{"compound": "AgCrS2", "space_group": "R3m", "system": "+1% uniaxial strain along [0001]", "experiment": "unstrained AgCrS2 (R3m): ordered moment 2.66 μB (for Cr, 1.5 K, neutron powder diffraction)", "method": "PBE", "largest spin moment on one atom [μB]": 2.716, "energy relative to the unstrained cell [meV/atom]": 0.604, "uniaxial stress, positive in tension [GPa]": 1.144}
{"compound": "tetragonal ordered CsTa0.5Nb0.5O3", "space_group": "#123", "method": "LDA", "lowest optical phonon at the zone centre (negative if imaginary) [cm⁻¹]": -308.6}
{"compound": "orthorhombic ordered Ba0.5Sr0.5TiO3", "space_group": "#38", "method": "PBEsol", "volume [Å³ per atom]": 12.3}
{"compound": "rhombohedral Co3RuSi4", "space_group": "#146", "system": "-4.5% uniaxial strain along [1-100]", "method": "PBEsol", "magnetic moment [μB per atom]": 0.09}
{"compound": "monoclinic ordered MoS0.5SeTe0.5", "space_group": "#11", "system": "-1.2% biaxial strain in the (001) plane", "method": "LAK", "electron effective mass [electron masses]": 0.61}
{"compound": "monoclinic Sc3BAlN5", "space_group": "#8", "method": "PBE", "electron effective mass [electron masses]": 0.55}
{"compound": "GaP", "space_group": "P63mc", "system": "on the lattice of InP", "experiment": "unstrained GaP (F-43m): shear modulus 55.3 GPa (isotropic average of measured elastic constants), Young's modulus 140 GPa", "method": "GFN1-xTB (tight binding)", "shear modulus (Hill average) [GPa]": 28.49, "Young's modulus (Hill average) [GPa]": 64.56, "elastic constant C11 [GPa]": 71.15, "elastic constant C12 [GPa]": 11.96, "elastic constant C13 [GPa]": 7.18, "elastic constant C33 [GPa]": 69.23}
{"compound": "2H-WSe2", "system": "-3% biaxial strain in the (0001) plane, other dimensions held", "method": "PET-OMAD-S+D3(BJ) (machine-learned potential)", "energy relative to the unstrained cell [meV/atom]": 29.92, "mean in-plane stress, positive in tension [GPa]": -9.038}
{"compound": "monoclinic ordered Ga0.5Al1.5O3", "space_group": "#8", "system": "+1.5% biaxial strain in the (001) plane", "method": "PBEsol", "energy relative to the unstrained cell [meV/atom]": 4.843, "mean in-plane stress, positive in tension [GPa]": 5.594}
{"compound": "fluorite-type CoSi2", "space_group": "Fm-3m", "experiment": "volume 12.87 Å³/atom (diffraction)", "method": "GFN1-xTB (tight binding)", "volume [Å³ per atom]": 13.7}
{"compound": "LuOCl", "space_group": "P4/nmm", "method": "PBE", "static dielectric constant": 27.0}
{"compound": "rhombohedral NiPd", "space_group": "#166", "method": "EAM (force field)", "volume [Å³ per atom]": 13.2}
{"compound": "rock salt VN", "method": "PBEsol", "remark": "without LO-TO splitting", "highest zone-center phonon [cm⁻¹]": 394}
{"compound": "AuVO2", "space_group": "R-3m", "method": "rVV10", "density of states within about 0.2 eV of the Fermi level [states/eV per atom]": 0.421, "mean Fermi velocity [10⁵ m/s]": 3.005, "spin polarisation near the Fermi level [%]": 72.70, "largest spin moment on one atom [μB]": 0.766}
{"compound": "RuCo3GeSi3", "space_group": "R3", "system": "at 7.5 GPa", "method": "PBE", "density of states within about 0.2 eV of the Fermi level [states/eV per atom]": 0.514, "spin polarisation near the Fermi level [%]": -58.11, "largest spin moment on one atom [μB]": 0.314}
{"compound": "ScBN2", "space_group": "P3m1", "method": "PBE", "remark": "doubtful", "electron effective mass [electron masses]": 2.01}
{"compound": "rhombohedral B2Al3P4As", "space_group": "#160", "method": "PET-MAD-S 1.6 (machine-learned potential)", "elastic constant C44 [GPa]": 57.90, "Poisson's ratio (Hill average)": 0.225, "Vickers hardness (empirical estimate) [GPa]": 9.527, "longitudinal speed of sound in a polycrystal [km/s]": 7.861, "transverse speed of sound in a polycrystal [km/s]": 4.682, "elastic Debye temperature [K]": 595.6}
{"compound": "trigonal ordered W0.5Mo0.5S1.5Se0.5", "space_group": "#156", "system": "+3% uniaxial strain along [1-100], other dimensions held", "method": "PBE+D3(BJ)", "mean distance to the nearest neighbour [Å]": 2.430, "shortest distance from W to its first shell of neighbours [Å]": 2.410, "longest distance from W to its first shell of neighbours [Å]": 2.547}
{"compound": "bcc Fe", "space_group": "Im-3m", "experiment": "saturation moment per atom 2.22 μB (from saturation magnetisation)", "method": "LAK", "magnetic moment [μB per atom]": 2.59}
{"compound": "orthorhombic MoTi2ZrSi8", "space_group": "#21", "method": "RPBE", "density of states within about 0.4 eV of the Fermi level [states/eV per atom]": 0.347}
{"compound": "NaLaO2", "space_group": "R-3m", "method": "SevenNet-0+D3(BJ) (machine-learned potential)", "lowest optical phonon at the zone centre (negative if imaginary) [cm⁻¹]": 109.3}
{"compound": "trigonal In2CS", "space_group": "#156", "method": "PBE", "formation energy [eV per atom]": 0.23}
{"compound": "cubic ordered PbZr0.5Ti0.5O3", "space_group": "#225", "method": "revPBE", "computed smallest direct gap [eV]": 2.533}
{"compound": "Cu3TaTe4", "space_group": "P-43m", "experiment": "a = 5.93 Å (X-ray diffraction)", "method": "PBE", "density [g/cm³]": 6.739, "mean distance to the nearest neighbour [Å]": 2.630, "lattice constant a [Å]": 6.012, "mean distance from the Te site to its 4 nearest neighbours [Å]": 2.636}
{"compound": "rhombohedral Ga2YLaO6", "space_group": "#155", "method": "MACE-MPA-0 (machine-learned potential)", "formation energy [eV per atom]": -2.81}
{"compound": "orthorhombic Co2VTiSi2", "space_group": "#31", "system": "-1.5% biaxial strain in the (001) plane", "method": "PBE", "longest distance from V to its first shell of neighbours [Å]": 2.802, "strain normal to the (001) plane [%]": 1.209}
{"compound": "tetragonal AlIn2N3", "space_group": "#119", "method": "r²SCAN", "electron effective mass [electron masses]": 0.12}
{"compound": "orthorhombic ordered W0.25Mo0.75N", "space_group": "#42", "method": "PET-MAD-S 1.6 (machine-learned potential)", "shear modulus (Hill average) [GPa]": 116.7, "Young's modulus (Hill average) [GPa]": 308.8}
{"compound": "tetragonal CuCoAl2", "space_group": "#123", "system": "+0.8% uniaxial strain along [110]", "method": "MACE-MPA-0 (machine-learned potential)", "energy relative to the unstrained cell [meV/atom]": 0.454, "uniaxial stress, positive in tension [GPa]": 1.483}
{"compound": "MgHg3Zn4S8", "space_group": "Pm", "system": "+0.75% uniaxial strain along [100]", "method": "PBEsol", "computed band gap [eV]": 0.66}
{"compound": "tetragonal Al2Co", "space_group": "#139", "method": "r²SCAN", "volume [Å³ per atom]": 12.5}
{"compound": "trigonal Hf3SrBa2O9", "space_group": "#164", "method": "PBEsol", "electron effective mass [electron masses]": 0.47}